| Crystal | Space group | Functional | Result | lab value |
|---|---|---|---|---|
| haydeeite (Cu3Mg(OH)6Cl2) | - | r2SCAN+D4 | lattice parameter a 6.205 angstrom; unit cell dimension c 5.721 angstrom | a = 6.273, c = 5.747 Å (293 K, diffraction) |
| orthorhombic Sb2Se3 | Pnma | OFR2 | lattice parameter a 12.005 angstrom; lattice parameter b 3.974 angstrom; unit cell dimension c 11.443 angstrom | a = 11.68 Å (300 K, on the paper's own axes) |
| hexagonal Ni2P | - | HSEsol | lattice parameter a 5.758 angstrom; unit cell dimension c 3.275 angstrom | a = 5.865 Å (Fe2P type, XRD) |
| PrH2 | Fm-3m | r2SCANh | lattice parameter a 5.559 angstrom | a = 5.51 Å (fluorite, 298 K) |
| Lu5Si3 | P63/mcm | MS2 | lattice parameter a 8.158 angstrom; unit cell dimension c 6.070 angstrom | a = 8.21 Å |
| NbCo3 | P63mc | optB88-vdW | lattice parameter a 4.698 angstrom; unit cell dimension c 15.411 angstrom | - |
| hcp Tm | P63/mmc | BLYP | lattice parameter a 3.595 angstrom; unit cell dimension c 5.562 angstrom | a = 3.538, c = 5.554 Å (α, 298 K) |
| rock salt GdN | - | r2SCAN+rVV10 | lattice parameter a 4.958 angstrom | a = 4.999 Å |
| half-Heusler MnNiSb | F-43m | LDA | lattice parameter a 5.752 angstrom | a = 5.9 Å (C1) |
| ZrS3 | P21/m | r2SCANh | lattice parameter a 5.183 angstrom; lattice parameter b 3.644 angstrom; unit cell dimension c 9.247 angstrom; lattice parameter β 97.52 degrees | a = 5.124, b = 3.624, c = 8.98 Å (diffraction, on the paper's own axes) |
| MnP-type IrSi | Pnma | r2SCAN+rVV10 | lattice parameter a 5.535 angstrom; lattice parameter b 3.231 angstrom; unit cell dimension c 6.269 angstrom | a = 5.558, b = 3.211, c = 6.273 Å (diffraction, on the paper's own axes) |
| Nb3Se5Cl7 | P21/m | PBE+D3 | lattice parameter a 7.532 angstrom; lattice parameter b 12.611 angstrom; unit cell dimension c 8.073 angstrom; lattice parameter β 106.95 degrees | - |
| ZnIn2Te4 | I-4 | r2SCAN | lattice parameter a 6.210 angstrom; unit cell dimension c 12.465 angstrom | a = 6.122, c = 12.24 Å (defect chalcopyrite, 298 K) |
| CaZnOS | P63mc | PBE0 | lattice parameter a 3.758 angstrom; unit cell dimension c 11.412 angstrom | a = 3.757 Å (hexagonal) |
| OsO4 | C2/c | revPBE+D3 | lattice parameter a 9.506 angstrom; lattice parameter b 4.553 angstrom; unit cell dimension c 8.720 angstrom; lattice parameter β 116.57 degrees | - |
| BaGd2ZnO5 | Pnma | r2SCAN+D3 | lattice parameter a 12.423 angstrom; lattice parameter b 5.749 angstrom; unit cell dimension c 7.118 angstrom | a = 7.157, b = 12.494, c = 5.774 Å (orthorhombic green phase (BaY2CuO5 type), (Pbnm setting, x-ray powder Rietveld refinement, on the paper's own axes) |